Task: estimate the DFT-r2SCAN result for cubic lutetium indium carbide (Lu3InC) in Pm-3m (+1.6% biaxial strain parallel to (110)) (remark: doubtful).
Answer: strain energy 6.898 meV/atom

Q: What does DFT-r2SCAN give for trigonal Be3Zn3S4Te2 in P3m1 (-0.75% biaxial strain parallel to (0001))?
A: The strain energy is 1.220 meV/atom and the mean in-plane stress σ∥ (positive = tensile) is -1.247 GPa.

Task: estimate the DFT-PBEsol result for GaVO4 in Cmmm (remark: without LO-TO splitting).
Answer: ω_max(Γ) 794 cm⁻¹

Task: estimate the DFT-PBEsol result for monoclinic Bi6S2Te7 in C2/m.
Answer: calculated bandgap energy 0.2 eV

Q: What does PET-MAD-S 1.6 (machine-learned potential) give for orthorhombic palladium arsenide (Pd2As) in Cmc2_1 (-2.4% biaxial strain parallel to (001))?
A: The volume is 15 Å³ per atom.
In the lab, unstrained Pd2As (Cmc21) shows a volume of 14.98 Å³/atom (diffraction).

Q: What does MACE-MPA-0 (machine-learned potential) give for L10 NiPt in P4/mmm?
A: The volume is 13 Å³ per atom.

Q: What does GFN1-xTB (tight binding) give for cubic bismuth telluride (BiTe) in Fm-3m (+1.5% biaxial strain parallel to (001), zero out-of-plane strain)?
A: The strain energy is 10.34 meV/atom and the mean in-plane stress σ∥ (positive = tensile) is 3.362 GPa.

Task: estimate the WC result for cubic Na3TeF in Pm-3m (+1% biaxial strain parallel to (001)).
Answer: electron band mass 0.23 mₑ

Q: What does PET-OMat-S (machine-learned potential) give for Cu4Co8Sn3Si in R-3m (at 4 GPa)?
A: The volume is 12 Å³ per atom.

Task: estimate the r²SCAN+rVV10 result for monoclinic SiMnSe4 in C2/m (+1% biaxial strain parallel to (100)).
Answer: net spin moment 0.5 Bohr magnetons per atom

Task: estimate the DFT-PBEsol result for orthorhombic intermetallic Au2GaSn2 in Cmc2_1.
Answer: electronic DOS in a window of about ±0.2 eV centered on the Fermi energy 0.260 states/eV per atom, arithmetic mean of the Voigt and Reuss shear moduli 19.08 GPa, isotropic Young's modulus in the Voigt–Reuss–Hill (VRH) scheme 52.57 GPa, Poisson's ratio (Voigt–Reuss–Hill average) 0.378, vL (polycrystal) 3.143 km/s and transverse sound velocity vt of the polycrystalline aggregate 1.393 km/s

Task: estimate the vdW-DF-cx result for orthorhombic ordered InP0.2As0.8 in Imm2.
Answer: volume 28 Å³ per atom

Q: What does SevenNet-0 (machine-learned potential) give for tetragonal magnesium scandium aluminum telluride (MgScAlTe4) in I-4 (-1% [110] uniaxial strain)?
A: The strain energy is 0.378 meV/atom and the uniaxial stress (+ tensile, − compressive) is -0.346 GPa.

Q: What does PET-OMAD-S (machine-learned potential) give for orthorhombic Cd2Be3S3Se2 in Imm2 (remark: without LO-TO splitting)?
A: The ω_max(Γ) is 572 cm⁻¹.

Q: What does TASK give for NaAg3ZrSe2S2 in Cmm2?
A: The median optical excitation energy is 6.325 eV.

Q: What does MACE-MPA-0 (machine-learned potential) give for tetragonal intermetallic Co3Ni5 in I-4m2?
A: The elastic constant C44 is 148.1 GPa, the Poisson's ratio (Voigt–Reuss–Hill average) is 0.283, the vL (polycrystal) is 6.459 km/s, the transverse sound velocity vt of the polycrystalline aggregate is 3.554 km/s and the θD from the mean sound velocity is 530.9 K.

Q: What does DFT-PBEsol give for cubic aluminum iron silicide (AlFe2Si) in Fm-3m?
A: The formation energy per atom is -0.6 eV/atom.

Task: estimate the DFT-HSE06 result for tetragonal intermetallic Fe2PtCoNi4 in P4/mmm (remark: doubtful: it includes the strain energy of another functional's geometry).
Answer: formation energy per atom -0.3 eV/atom

Q: What does mBEEF give for trigonal platinum cobalt silicide (Pt2Co3Si4) in P3m1?
A: The electronic DOS in a window of about ±0.2 eV centered on the Fermi energy is 0.554 states/eV per atom.

Q: What does r²SCANh give for rhombohedral ordered HgSe0.8Te0.2 in R3m (+3% biaxial strain parallel to (0001))?
A: The calculated bandgap energy is 0.2 eV.

Q: What does DFT-PBEsol give for Mn2CoPb3 in Cmmm?
A: The ρ is 11.29 g/cm3, the average nearest-neighbor distance is 2.726 Å, the unit cell dimension a is 5.413 Å, the unit-cell parameter c is 4.575 Å and the Pb-site bond length averaged over the 6 nearest neighbours is 2.750 Å.

Task: estimate the r²SCAN+D3(BJ) result for C6H18BGaO in P21/c (remark: doubtful: the cell isn't fully relaxed).
Answer: electron band mass 0.87 mₑ

Task: estimate the SevenNet-0 (machine-learned potential) result for orthorhombic strontium calcium hafnium oxide (SrCaHf2O6) in Pmn2_1.
Answer: lowest zone-center optical phonon frequency (negative if imaginary) 81.67 cm⁻¹

Task: estimate the TM result for cubic copper sulfide (CuS) in F-43m (remark: doubtful).
Answer: relative total energy (C2/m phase taken as zero) 14.81 meV/atom